PBE predicts that 2H-copper(I) gallium oxide [P63/mmc, #194] (-0.8% (0001) biaxial strain) has a volume of 11.3 Å³ per atom. In experiments on unstrained CuGaO2 (R-3m), the volume is 11.32 Å³/atom (diffraction). WC gives a 2D slab of tin(II) oxide (+1% uniaxial strain along the shortest lattice vector, other dimensions fixed) an ionization potential of 5.30 eV. PBE+D3(BJ) gives BeNa2O4Si [Pc, #7] a mean electron effective mass of 0.46 electron masses. PBE+U gives Cr4LiO9Tl [C2/m, #12] a lattice constant a of 17.45 Å, a lattice constant b of 3.875 Å, a lattice constant c of 11.99 Å and a β of the conventional cell of 105.2 °. PBEsol predicts that Mg2Na2SeSi [Pmm2, #25] has a volume of 26.7 Å³ per atom. PET-MAD-S 1.6 (machine-learned potential) gives Ag2O6WZr [R-3, #148] a bulk modulus of 168 GPa. PBEsol gives Cs6AuCuO2 [P-6m2] (+1% biaxial strain in the (0001) plane) (remark: doubtful) a mean in-plane stress, positive in tension of 0.233 GPa. LDA gives Cd5PbSeTe5 [P3m1, #156] (remark: doubtful: it includes the strain energy of another functional's geometry) a formation energy of -0.27 eV per atom. AM05 predicts that cubic nickelous oxide (remark: not the ground state) has a density of states within about 0.2 eV of the Fermi level of 0.983 states/eV per atom, a mean Fermi velocity of 4.036 10⁵ m/s, a spin polarisation near the Fermi level of -3.26 % and a largest spin moment on one atom of 0.156 μB. Experiment gives it an ordered moment of 2.2 μB (for Ni, 300 K, magnetic X-ray scattering). PBEsol predicts that N3Ti2Zr [C2/m, #12] (+1.2% (010) biaxial strain) has a calculated band gap of 0.00 eV. PBE gives copper indium selenide [P-4m2, #115] (external pressure of 2 GPa) (remark: without LO-TO splitting) a highest zone-center phonon frequency of 207 cm⁻¹. Measurements on CuInSe2 (I-42d) at ambient pressure find a highest zone-centre phonon of 212 cm⁻¹ (unpolarised far-infrared reflectivity). LDA predicts that rocksalt lithium chloride (external pressure of 12 GPa) has a mean electron effective mass of 0.37 electron masses. HSE06@PBE predicts that SiO2 [Fddd] (+0.5% biaxial strain in the (001) plane) has a calculated smallest direct gap of 7.513 eV. Experiment gives unstrained SiO2 (P42/mnm) an optical gap of 8.75 eV (single crystal, 290 K, optical absorption threshold). HSE06+D3(BJ) gives Bi2SSeTe [R3m, #160] a calculated smallest direct gap of 0.537 eV. PW91 predicts that Ca2CdS4Sn [P4/mmm, #123] has a density of states within about 0.2 eV of the Fermi level of 0.086 states/eV per atom. revPBE predicts that Fe4Ni [I4/mmm, #139] has a density of states within about 0.2 eV of the Fermi level of 0.785 states/eV per atom, a spin polarisation near the Fermi level of -38.08 % and a largest spin moment on one atom of 2.538 μB.